AlTi2Sb3 (P-4m2); anisotropic Eliashberg theory in PBEsol; T_c obtained by solving the anisotropic Eliashberg equations 0.0 K
Ca2Rb2SbAs (P4mm); r²SCAN+rVV10; volume 37 Å³ per atom
BaSrPt2 (P-6m2); DFT-r2SCAN; density 8.79 g/cc; E_hull (compound itself excluded from the hull) 16 meV/atom; cohesive energy 4.68 eV/atom; D(E_F) 0.23 per eV per atom
GaPt (P63/mmc); DFT-r2SCAN; volume 17 Å³ per atom
CaTeBrF (P21/m); r²SCAN+rVV10; formation enthalpy -2.5 eV/atom
GaF (gallium monofluoride) (P4/nmm); DFT-r2SCAN; calculated minimum vertical gap between the valence and conduction bands 2.12 eV
InKS2 (I4/mcm); HSE06+D3; calculated E_gap 3.4 eV
Al2RhMn (P4/mmm); DFT-r2SCAN; formation enthalpy -0.7 eV/atom
SnSbTe4 (P-3m1); r²SCAN+rVV10; volume 32 Å³ per atom
beta-Li2ZrCl6 (C2/m); r²SCAN+rVV10; density 2.61 g/cc; E_hull (compound itself excluded from the hull) -22 meV/atom; cohesive energy 4.07 eV/atom [experimental value: Li2ZrCl6 (phase not stated): density 2.5 g/cm³ (298 K)]
PdCuBe2 (P4/mmm); DFT-r2SCAN; volume 10 Å³ per atom
NaZn2AlO4 (I-42m); DFT-r2SCAN; volume 12 Å³ per atom
Al2Ru3Ce2La3 (I213); a learned potential, quasi-harmonic to first order, on a structure that the potential relaxed and DFT didn't; direction-averaged linear CTE at room temperature (MLIP) 7.2 10⁻⁶/K; average coefficient of linear thermal expansion between 300 and 1000 K from a machine-learned interatomic potential 7.5 10⁻⁶/K; Grüneisen γ (300 K, ML potential) 0.92; constant-volume temperature derivative of pressure at room temperature from a machine-learned force field 1.54 MPa/K; a-axis CTE at room temperature (MLIP) 7.2 10⁻⁶/K; coefficient of thermal expansion in the b direction at room temperature calculated with a machine learning interatomic potential 7.2 10⁻⁶/K
CuTlTe (Pnma); r²SCAN+rVV10; magnetic moment 0.0 μ_B/atom
GaAcO (R-3m); r²SCAN+rVV10; density 7.97 g/cc; E_hull (compound itself excluded from the hull) 42 meV/atom; cohesive energy 5.52 eV/atom; D(E_F) 0.22 per eV per atom
Au2NaK3As2 (P21/m); DFT-r2SCAN; electronic part of the relative permittivity (ε_el) 7.49
PdCuCs3S4 (Cmc21); DFT-HSE06; calculated minimum vertical gap between the valence and conduction bands 1.47 eV
HgInGaSe2 (Pmn21); r²SCAN+rVV10; magnetic moment 0.0 μ_B/atom
SrAuGe3 (I4mm); anisotropic Eliashberg theory in PBEsol; T_c obtained by solving the anisotropic Eliashberg equations 0.8 K
Cr2CdHgO8 (C2/m); G0W0 from r²SCAN (with r²SCAN's spin-orbit coupling added); minimum vertical band gap from one-shot GW with spin-orbit coupling 3.50 eV; calculated difference between the direct and fundamental band gaps (G0W0+SOC) 0.04 eV
UV2O8 (uranyl metavanadate) (Pmmn); DFT-r2SCAN; magnetic moment 0.0 μ_B/atom
LiH4Cl5 (I-4); DFT-r2SCAN; formation enthalpy -0.8 eV/atom
TlBF4 (I41/amd); DFT-r2SCAN; volume 17 Å³ per atom [experimental value: TlBF4 (Pnma): volume 16.96 Å³/atom (diffraction)]
Ca2Tl2O3 (R-3m); DFT-HSE06; magnetic moment 0.0 μ_B/atom